In experiments on unstrained TiAu (orthorhombic Pmma), the ordered moment is 0.15 μB (for Ti, neutron diffraction).
Q: What does DFT-PBEsol give for B19 TiAu martensite ([010] axis strained uniaxially by +1.5%)?
A: The D(E) averaged from about 0.2 eV below to about 0.2 eV above E_F is 0.972 states/eV per atom, the mean carrier speed at the Fermi energy is 3.039 10⁵ m/s, the spin polarization P close to the Fermi level is 10.29 %, the maximum spin magnetic moment on a single atom is 0.464 Bohr magnetons, the E(ε) − E(0) is 1.050 meV/atom and the longitudinal stress in uniaxial tension (+) or compression (−) is 1.221 GPa.

Q: What does DFT-PBEsol give for MgLa2Co2 [Cmmm] (+2.4% uniaxial strain along [001])?
A: The total magnetic moment per atom is 0.29 μ_B/atom.